At the OFR2 level, Cu3Au-type Ir₃Nb (uniaxial strain ε = +2% along [111]) shows a mean atomic volume of 15 Å³/atom. Measurements on unstrained Ir3Nb (Pm-3m) find a volume of 14.75 Å³/atom (diffraction).
According to DFT-PBEsol, F₆TlV in R-3m, No. 166 (remark: without LO-TO splitting) has a maximum zone-center phonon frequency (no LO-TO splitting) of 647 cm-1.
According to PET-MAD-S 1.6+D3(BJ) (machine-learned potential), Ca₄HIN₂ in R-3m, No. 166 (remark: without LO-TO splitting) has a maximum zone-center phonon frequency (no LO-TO splitting) of 814 cm-1.
At the DFT (LDA) level, PtRhRu₂ in P2/m, No. 10 shows a mean Fermi velocity ⟨vF⟩ of 4.614 10⁵ m/s.
At the hybrid DFT (HSE06) level, NiRu₅ in P4/mmm, No. 123 shows a formation energy from the elements of 0.2 eV atom⁻¹.
At the PET-OMat-S (machine-learned potential) level, AlInMn₄ in Cmmm, No. 65 (remark: without LO-TO splitting) shows a maximum zone-center phonon frequency (no LO-TO splitting) of 321 cm-1.
According to MACE-MPA-0 (machine-learned potential), LiYAuGa in F-43m has a K0 of 83 GPa.
According to optB88-vdW, YZr2B6 in P6/mmm (remark: doubtful: it includes the strain energy of another functional's geometry) has a formation energy from the elements of -0.9 eV atom⁻¹.
According to MS2, N₄NbTiZr₂ in Pmm2, No. 25 has a mean atomic volume of 11 Å³/atom.
At the evGW0@r²SCAN level, Ga₂S₃TeTl₂ in P3m1, No. 156 (at a pressure of 1.5 GPa) shows a theoretical direct gap Eg,dir of 0.699 eV.
At the DFT-PBEsol level, Ba₂CuGe₆Pd in Amm2, No. 38 shows a softest optical mode frequency at q = 0 (negative if unstable) of 79.23 cm-1.
At the DFT (r2SCAN) level, GdCo2Si2 in I4/mmm shows a theoretical E_gap of 0.0 eV.